Li2B4O7 (I41cd, No. 110) by GGA-PBEsol -> energy of formation -2.48 eV per atom [measured: formation enthalpy -3377 kJ/mol, or -2.692 eV/atom (tetragonal)]
NbOBr2 (C2, No. 5) by optB86b-vdW -> energy of formation -1.64 eV per atom
Mg2Ir3Si (P63/mmc) by GGA-PBEsol -> energy of formation -0.51 eV per atom
CsAsH2 (Amm2, No. 38) by r²SCAN+rVV10 -> energy of formation -0.35 eV per atom
BiSeI (P2/m) by r²SCAN+rVV10 -> energy of formation -0.43 eV per atom [measured: BiSeI (Pnma): formation enthalpy -27.2 kcal/mol (vapour pressure measurement)]
thallium bismuth antimonide TlBiSb (P63/mmc, No. 194) by r²SCAN+rVV10 -> energy of formation 0.04 eV per atom
magnesium zinc tungsten nitride Mg2ZnWN4 (Pmn21, No. 31) by r2SCAN meta-GGA -> energy of formation -0.85 eV per atom
Ta2VSiC (Cmcm, No. 63) by r2SCAN meta-GGA -> energy of formation -0.66 eV per atom
ScAl2O3N (R3m, No. 160) by r2SCAN meta-GGA -> energy of formation -2.99 eV per atom
LaB6 (Pm-3m) by r2SCAN meta-GGA -> energy of formation -0.63 eV per atom [measured: formation enthalpy -0.5928 eV/atom (298 K, solution calorimetry in Pt)]
Na2Sr(CO3)2 (P1, No. 1) by r2SCAN meta-GGA -> energy of formation -2.10 eV per atom
Li2BeH4 (Pc), no spin by r2SCAN meta-GGA -> energy of formation -0.32 eV per atom
CaInSn2 (P4/mmm) by GGA-PBEsol -> energy of formation -0.42 eV per atom
LuOI (C2/m, No. 12) by r²SCAN+D4 -> energy of formation -2.95 eV per atom
sodium lutetium tungsten oxide Na5LuW4O16 (C2/m, No. 12) by r2SCAN meta-GGA -> energy of formation -2.47 eV per atom
SbSeI (P3m1) by r2SCAN meta-GGA -> energy of formation -0.32 eV per atom [measured: SbSeI (Pnma): formation enthalpy -77.31 kJ/mol (powder, 298 K, electromotive force)]